We ran PBEsol on BaMn2P2 [I4/mmm] and found that its unit cell dimension a is 3.750 Å and its c is 12.61 Å.
When the cadmium arsenide CdAs<sub>2</sub> [No. 98] is calculated with r2SCAN, the unit cell dimension a is 8.051 Å and the c is 4.708 Å. In experiments on it, a = 7.95, c = 4.68 Å (tetragonal).
When a Cl-on-O substitution in scandium yttrium oxide ScYO<sub>3</sub> [No. 161] (x_Cl = 8.33%) is calculated with r2SCAN, the unit cell dimension a is 5.643 Å, the c is 15.05 Å, the average nearest-neighbor distance at the 4-coordinate dopant site is 2.692 Å and the relative variation of the volume per atom is 7.029 %.
We ran PBE+D3(BJ) on ordered Zr<sub>0.5</sub>Ti<sub>0.5</sub>Te<sub>2</sub> [No. 10] and found that its unit cell dimension a is 6.447 Å, its length of lattice vector b is 3.795 Å and its c is 6.567 Å. Experiment gives it c = 6.55 Å (X-ray diffraction, on the paper's own axes).
We ran r2SCAN on a B-on-C substitution (site 1 of 5) in SiC [No. 156] (on 1 of 20 sublattice sites) and found that its unit cell dimension a is 3.084 Å, its c is 12.68 Å, its average nearest-neighbor distance at the 4-coordinate dopant site is 1.947 Å and its relative variation of the volume per atom is 1.152 %.
When a Ge-on-Si substitution (site 1 of 8) in titanium niobium vanadium silicide Ti<sub>2</sub>NbVSi<sub>8</sub> [No. 25] (x_Ge = 12.5%) is calculated with r2SCAN, the unit cell dimension a is 3.510 Å, the length of lattice vector b is 3.576 Å, the c is 13.65 Å, the average nearest-neighbor distance at the 8-coordinate dopant site is 2.633 Å and the relative variation of the volume per atom is 1.682 %.
We ran PBEsol on an In-on-Li substitution (next to 4 Bi and 4 Li) in cubic Li<sub>3</sub>Bi (x_In = 2.08%) and found that its unit cell dimension a is 6.724 Å, its average nearest-neighbor distance at the 8-coordinate dopant site is 3.027 Å and its relative variation of the volume per atom is 2.249 %.
We ran r2SCAN on GaAlAsSb [No. 156] and found that its unit cell dimension a is 4.163 Å, its c is 6.880 Å, its ρ<sub>calc</sub> is 4.718 g cm⁻³, its mean distance to the closest neighbouring atom is 2.514 Å and its shortest interatomic distance d<sub>min</sub> is 2.472 Å.
When GeBi<sub>3</sub>SbTe<sub>7</sub> [No. 156] is calculated with rev-vdW-DF2, the unit cell dimension a is 4.370 Å and the c is 23.77 Å.
When a P-on-N substitution in tantalum nitride Ta<sub>2</sub>N [No. 164] (on 1 of 9 sublattice sites) is calculated with PBEsol, the unit cell dimension a is 3.120 Å, the c is 4.843 Å, the average nearest-neighbor distance at the 6-coordinate dopant site is 2.314 Å and the relative variation of the volume per atom is 3.280 %.
We ran r2SCAN on S substituting for P (site 1 of 3) in Al2PAs [Pm] (16.7% S) and found that its unit cell dimension a is 6.827 Å, its length of lattice vector b is 3.949 Å, its c is 9.581 Å, its average nearest-neighbor distance at the 4-coordinate dopant site is 2.453 Å and its relative variation of the volume per atom is -0.511 %.
When W2Mo2S5Se3 [P3m1] is calculated with PBE+D3(BJ), the unit cell dimension a is 3.196 Å and the c is 24.73 Å.
We ran PBEsol on SnP3 [R-3m] and found that its unit cell dimension a is 7.384 Å and its c is 10.27 Å. Experimentally, it has a = 7.366 Å (XRD).
We ran PBE on an Al-on-Mg substitution in ordered Mg<sub>0.75</sub>Zn<sub>0.25</sub>Te [No. 215] (on 1 of 12 sublattice sites) and found that its unit cell dimension a is 6.433 Å, its average nearest-neighbor distance at the 4-coordinate dopant site is 2.734 Å and its relative variation of the volume per atom is 0.220 %.
When a S-on-Se substitution (site 3 of 3) in InGa<sub>3</sub>TeSe<sub>3</sub> [No. 156] (on 1 of 12 sublattice sites) is calculated with PBE+D3(BJ), the unit cell dimension a is 3.911 Å, the c is 16.18 Å, the average nearest-neighbor distance at the 3-coordinate dopant site is 2.420 Å and the relative variation of the volume per atom is -0.659 %.
When tetragonal MgF<sub>2</sub> is calculated with PBEsol, the unit cell dimension a is 4.626 Å, the c is 3.055 Å, the ρ<sub>calc</sub> is 3.165 g cm⁻³, the mean distance to the closest neighbouring atom is 1.984 Å and the average distance d<sub>avg</sub> from Mg to the 6 nearest atoms is 1.993 Å. Experimentally, it has a = 4.64, c = 3.06 Å (rutile) and a density of 3.15 g/cm³ (sellaite, 298 K).
We ran PBEsol on ordered Sn<sub>0.5</sub>Si<sub>0.5</sub>O<sub>2</sub> [No. 65] (+1.5% (010) epitaxial strain, {110} in tetragonal indexing) and found that its unit cell dimension a is 6.374 Å, its length of lattice vector b is 6.415 Å and its c is 3.001 Å.
When the scandium copper aluminum oxide ScCu<sub>2</sub>AlO<sub>4</sub> [No. 164] is calculated with LDA, the unit cell dimension a is 2.997 Å, the c is 11.26 Å, the ρ<sub>calc</sub> is 4.985 g cm⁻³, the mean distance to the closest neighbouring atom is 1.858 Å and the shortest interatomic distance d<sub>min</sub> is 1.802 Å.
When a Hf-on-La substitution in lithium lanthanum tin phosphide LiLaSnP<sub>2</sub> [No. 47] (x_Hf = 16.7%) is calculated with PBEsol, the unit cell dimension a is 3.932 Å, the length of lattice vector b is 3.993 Å, the c is 6.387 Å, the average nearest-neighbor distance at the 8-coordinate dopant site is 2.871 Å and the relative variation of the volume per atom is -2.003 %.
We ran PBEsol on a F-on-O substitution in 2H delafossite AgAlO<sub>2</sub> (on 1 of 16 sublattice sites) and found that its unit cell dimension a is 2.878 Å, its c is 12.45 Å, its average nearest-neighbor distance at the 4-coordinate dopant site is 2.090 Å and its relative variation of the volume per atom is 1.928 %.
We ran PBEsol on HfWO4 [P4/mmm] and found that its unit cell dimension a is 3.538 Å and its c is 4.864 Å.
We ran PBE+D3(BJ) on a Si-on-In substitution in indium sulfide InS [No. 194] (on 1 of 16 sublattice sites) and found that its unit cell dimension a is 3.859 Å, its c is 16.03 Å, its average nearest-neighbor distance at the 4-coordinate dopant site is 2.316 Å and its relative variation of the volume per atom is -1.504 %.
We ran PBE on a Ge-on-As substitution in Al<sub>3</sub>P<sub>2</sub>As [No. 156] (on 1 of 4 sublattice sites) and found that its unit cell dimension a is 3.932 Å, its c is 9.766 Å, its average nearest-neighbor distance at the 4-coordinate dopant site is 2.474 Å and its relative variation of the volume per atom is 0.356 %.
When ordered Hf<sub>0.6</sub>Zr<sub>0.4</sub>N [No. 166] is calculated with PBEsol, the unit cell dimension a is 3.194 Å and the c is 39.26 Å.
We ran PBEsol on rock-salt LaSb and found that its unit cell dimension a is 6.452 Å. In the lab, it shows a = 6.47 Å (rock-salt).
We ran PBE on the ruthenium cobalt silicide RuCoSi<sub>2</sub> [No. 123] and found that its unit cell dimension a is 2.903 Å, its c is 5.570 Å, its ρ<sub>calc</sub> is 7.647 g cm⁻³, its mean distance to the closest neighbouring atom is 2.456 Å and its shortest interatomic distance d<sub>min</sub> is 2.431 Å.
We ran PBE on Ga substituting for Ge in Ti2SiGe [Pmmm] (under -1.2% of biaxial strain in the (100) plane (on the ordered crystal's own axes), 1 in 8) and found that its unit cell dimension a is 3.717 Å, its length of lattice vector b is 3.745 Å, its c is 4.393 Å, its average nearest-neighbor distance at the 12-coordinate dopant site is 2.781 Å and its relative variation of the volume per atom is 0.227 %.
When LiBSe<sub>2</sub> [No. 156] is calculated with LDA, the unit cell dimension a is 3.505 Å, the c is 6.462 Å, the ρ<sub>calc</sub> is 4.243 g cm⁻³, the mean distance to the closest neighbouring atom is 2.079 Å and the shortest interatomic distance d<sub>min</sub> is 1.892 Å.
When ordered InSe<sub>0.5</sub>S<sub>0.5</sub> [No. 12] is calculated with PBE+D3(BJ), the unit cell dimension a is 11.88 Å, the length of lattice vector b is 4.056 Å, the c is 8.712 Å, the ρ<sub>calc</sub> is 5.818 g cm⁻³, the mean distance to the closest neighbouring atom is 2.612 Å and the lattice parameter β (conventional cell) is 112.1 deg.
We ran PBEsol on Hf<sub>2</sub>BO [No. 166] and found that its unit cell dimension a is 3.308 Å, its c is 15.96 Å, its ρ<sub>calc</sub> is 12.65 g cm⁻³, its mean distance to the closest neighbouring atom is 2.314 Å and its average distance d<sub>avg</sub> from B to the 6 nearest atoms is 2.302 Å.
When the scandium niobium cobalt antimonide ScNbCo<sub>2</sub>Sb<sub>2</sub> [No. 160] is calculated with LDA, the unit cell dimension a is 4.170 Å, the c is 20.39 Å, the ρ<sub>calc</sub> is 8.098 g cm⁻³, the mean distance to the closest neighbouring atom is 2.501 Å and the shortest interatomic distance d<sub>min</sub> is 2.421 Å.
When a Si-on-Bi substitution in In<sub>2</sub>Al<sub>2</sub>P<sub>3</sub>Bi [No. 6] (on 1 of 4 sublattice sites) is calculated with r2SCAN, the unit cell dimension a is 5.945 Å, the length of lattice vector b is 4.073 Å, the c is 8.283 Å, the average nearest-neighbor distance at the 4-coordinate dopant site is 2.484 Å and the relative variation of the volume per atom is -2.116 %.